Calculated properties

Within LAK, zirconium nitride [P6_3/mmc] is found to have a volume of 12 Å³ per atom. Measurements on ZrN (Fm-3m) find a volume of 11.99 Å³/atom (diffraction).

Within GGA-PBEsol, akimotoite (magnesium metasilicate) (biaxial ε_∥ = -3%, (0001) plane) is found to have a volume of 9 Å³ per atom. In experiments on unstrained MgSiO3 (R-3), the volume is 8.75 Å³/atom (diffraction).

Within GGA-PBEsol, ordered YSc1.5Al0.5N3 [Cm] is found to have a volume of 12 Å³ per atom.

HfSSe [P3m1] was studied in LDA, where its volume equals 22 Å³ per atom.

ordered In0.5Ga0.5N [Pmn2_1] (biaxial ε_∥ = +2%, (001) plane) was studied in GFN1-xTB (tight binding), where its volume equals 15 Å³ per atom.

Within SevenNet-0 (machine-learned potential), Ag2CuSn [Pm] (biaxial ε_∥ = +2.4%, (001) plane) is found to have a volume of 18 Å³ per atom.

CuSnF6 [R-3] (+1% uniaxial strain along [0001]) was studied in GGA-PBEsol, where its volume equals 13 Å³ per atom. Experiment gives unstrained CuSnF6 (R-3) a volume of 13.12 Å³/atom (diffraction).

Zr6C5N [C2/m] was studied in PET-OMat-S (machine-learned potential), where its volume equals 13 Å³ per atom.

Within GGA-PBEsol, Mn3AgZn4 [Cmmm] is found to have a volume of 13 Å³ per atom.

BaSrMn2O6 [P63/mmc] (+2% biaxial strain in the (0001) plane) was studied in GGA-PBEsol (remark: not the ground state), where its volume equals 12 Å³ per atom.

Within PET-OMat-S (machine-learned potential), Pb2AuSbS4 [Pmmm] (at 1.5 GPa) is found to have a volume of 24 Å³ per atom.

TiTaCo2Al8 [Imm2] was studied in PET-OMat-S (machine-learned potential), where its volume equals 15 Å³ per atom.

luzonite-type Ga0.75Al0.25As (P = 2 GPa) was studied in rSCAN, where its volume equals 22 Å³ per atom.

K2Se3 [Cmc21] was studied in PBE+D3(BJ), where its volume equals 30 Å³ per atom. When it is measured, the volume is 30.89 Å³/atom (diffraction).

GeSi5 [P3m1] was studied in GGA-PBEsol, where its volume equals 21 Å³ per atom.

Cd4Mn2O7 [Cmce] was studied in PBE+U, where its volume equals 13 Å³ per atom.

SiGe [Pm] (-1% biaxial strain in the (001) plane) was studied in PET-OMAD-S (machine-learned potential), where its volume equals 21 Å³ per atom.

ordered Mg0.375Zn0.625O [Pm] was studied in LDA, where its volume equals 11 Å³ per atom.

ordered In0.25Ga0.5Al0.25Sb [R3m] (biaxial ε_∥ = -1%, (11-20) plane) was studied in GGA-PBE, where its volume equals 31 Å³ per atom.

Be2Hf2AlSb [P-6m2] (biaxial ε_∥ = +1.6%, (0001) plane) was studied in LDA, where its volume equals 16 Å³ per atom.

SnGeSb2Te5 [Cm] was studied in GGA-PBEsol, where its volume equals 31 Å³ per atom.

YNb [Pm-3m] was studied in r²SCAN, where its volume equals 24 Å³ per atom.

W2Mo2SSe7 [Pm] was studied in PET-OMat-S+D3(BJ) (machine-learned potential), where its volume equals 20 Å³ per atom.

Within r²SCAN, aluminum tantalate [Cmc2_1] (biaxial ε_∥ = -0.75%, (001) plane) is found to have a volume of 12 Å³ per atom. In experiments on unstrained AlTaO4 (C2/m), the volume is 11.73 Å³/atom (diffraction).

Al2Au [I4/mcm] was studied in GGA-PBEsol, where its volume equals 17 Å³ per atom. Measurements on Al2Au (Fm-3m) find a volume of 18.00 Å³/atom (diffraction).

Within PET-OMAD-S (machine-learned potential), MnWCoNi [Fmmm] (biaxial ε_∥ = -0.75%, (001) plane) is found to have a volume of 11 Å³ per atom.

Within LDA, Ni2In3 [P-3m1] is found to have a volume of 17 Å³ per atom. Measurements on it find a volume of 17.65 Å³/atom (diffraction).

Within GGA-PBE, B20 manganese monosilicide [P2_13] (biaxial ε_∥ = +1%, (001) plane) is found to have a volume of 12 Å³ per atom. When unstrained MnSi (P213) is measured, the volume is 11.84 Å³/atom (diffraction).

rhombohedral lanthanum aluminate [R-3c] (P = 9 GPa) was studied in LDA, where its volume equals 10 Å³ per atom. Measurements on LaAlO3 (R-3c) at ambient pressure find a volume of 10.85 Å³/atom (diffraction).

Within GFN1-xTB (tight binding), 3C-gallium phosphide is found to have a volume of 23 Å³ per atom. Experiment gives GaP (F-43m) a volume of 20.24 Å³/atom (diffraction).

ordered Hf0.25Ti0.75O2 [P-4m2] (biaxial ε_∥ = +0.5%, (100) plane) was studied in GGA-PBEsol, where its volume equals 12 Å³ per atom.

Within PW91, ordered Zn0.5Hg0.5S0.5Se0.5 [R3m] is found to have a volume of 25 Å³ per atom.